Benchmark for C2H3Cl3GaN (Pnma)

### Volume
| source | value | notes |
|---|---|---|
| experiment | 18.70 Å³/atom | 173 K, diffraction |
| r2SCAN+rVV10 | 17.92 Å³/atom | calculated |